r2SCAN, against HSE06's band edges run on Zn2Ti3O8 in P4332, In_Ti center finished: defect acceptor level above the valence band edge = 1.00 eV, ionisation energy of the defect's deepest level with respect to the closer band edge = 1.00 eV, defect luminescence band maximum = 2.31 eV, classical capture barrier height in the configuration coordinate diagram = 1.21 eV
r2SCAN run on V2SnC MAX phase finished: shear modulus of elasticity = 80 GPa, Young modulus = 201 GPa
the study of a defect (r2SCAN, against HSE06's band edges) run on ferroelectric orthorhombic ZrO2, Ti_Zr center finished: formation energy of the defect with the Fermi level at mid-gap, under growth conditions that favour it = 0.70 eV
DD-RSH-CAM with spin-orbit coupling run on Na2ZnSe2 in Ibam finished: calculated bandgap energy = 3.67 eV [measured: band gap 2.9 eV (powder, diffuse reflectance)]